{"formula": "TiAgZnIn", "sg": "P4mm", "xc": "LAK", "average volume per atom [Å³/atom]": 18.5}
{"formula": "YMnIr₂Al", "sg": "I4̄m2", "xc": "GGA-PBEsol", "remark": "not the ground state", "average volume per atom [Å³/atom]": 17.4}
{"formula": "CuZn2Ga", "sg": "P4/mmm", "xc": "PET-MAD-S 1.6 (machine-learned potential)", "average volume per atom [Å³/atom]": 14.2}
{"formula": "NbW", "sg": "Cmmm", "xc": "GGA-PBEsol", "average volume per atom [Å³/atom]": 16.4}
{"formula": "BaAuSn", "sg": "P-6m2", "xc": "r²SCAN", "average volume per atom [Å³/atom]": 31.4}
{"formula": "Ba₃Pb₃Sr₂Ta₄O₁₈", "sg": "P6̄", "xc": "HSE", "average volume per atom [Å³/atom]": 16.3}
{"formula": "dhcp Pd", "case": "+0.8% uniaxial strain along [11-20]", "xc": "GGA-PBEsol", "average volume per atom [Å³/atom]": 14.6, "measured": "unstrained Pd (Fm-3m): volume = 14.75 Å³/atom (diffraction)"}
{"formula": "Sc₄InSiC₂", "sg": "P6̄m2", "xc": "r2SCAN-L", "average volume per atom [Å³/atom]": 17.4}
{"formula": "La₂PdZnAs₂O₂", "sg": "P4̄m2", "case": "+0.8% uniaxial strain along [100]", "xc": "HSEsol+SOC", "average volume per atom [Å³/atom]": 18.2}
{"formula": "Ti₃Sn", "sg": "Pm3̄m", "xc": "HISS", "average volume per atom [Å³/atom]": 17.7}
{"formula": "RbCsAgAu3P2", "sg": "Cm", "xc": "PET-OMat-S (machine-learned potential)", "average volume per atom [Å³/atom]": 34.2}
{"formula": "AuCoP", "sg": "F4̄3m", "xc": "rev-vdW-DF2", "average volume per atom [Å³/atom]": 14.8}
{"formula": "Rb₂TiBr₆", "sg": "Fm3̄m", "xc": "PET-OMAD-S (machine-learned potential)", "average volume per atom [Å³/atom]": 31.2}
{"formula": "Mg₆Bi₂N", "sg": "Fm3̄m", "xc": "MS0", "average volume per atom [Å³/atom]": 20.4}
{"formula": "MgCd2ZnTe4", "sg": "R3m", "xc": "LDA", "average volume per atom [Å³/atom]": 31.8}
{"formula": "CsKGe2F6", "sg": "Pm", "xc": "PET-MAD-S 1.6 (machine-learned potential)", "average volume per atom [Å³/atom]": 20.0}
{"formula": "ScTaO₄", "sg": "I4̄m2", "xc": "PET-OMAD-S (machine-learned potential)", "average volume per atom [Å³/atom]": 13.1}
{"formula": "AgZn₂AlTe₄", "sg": "I4̄2m", "case": "at 1.5 GPa", "xc": "HSE", "average volume per atom [Å³/atom]": 29.0}
{"formula": "MoO₂F₂", "sg": "Pmc2₁", "xc": "r2SCAN+rVV10", "average volume per atom [Å³/atom]": 19.6}
{"formula": "La₂InSi", "sg": "Amm2", "xc": "GGA-PBEsol", "average volume per atom [Å³/atom]": 28.2}
{"formula": "NiCuTe", "sg": "F-43m", "xc": "GGA-PBEsol", "average volume per atom [Å³/atom]": 16.1}
{"formula": "RbCsAg2Te2", "sg": "C2/m", "xc": "r²SCAN", "average volume per atom [Å³/atom]": 36.2}
{"formula": "Sc6As2PSe3", "sg": "C2/m", "case": "+2.4% uniaxial strain along [100]", "xc": "PET-OMat-S (machine-learned potential)", "average volume per atom [Å³/atom]": 20.5}
{"formula": "Ga4PAsSb2", "sg": "Amm2", "xc": "PET-OMAD-S (machine-learned potential)", "average volume per atom [Å³/atom]": 24.7}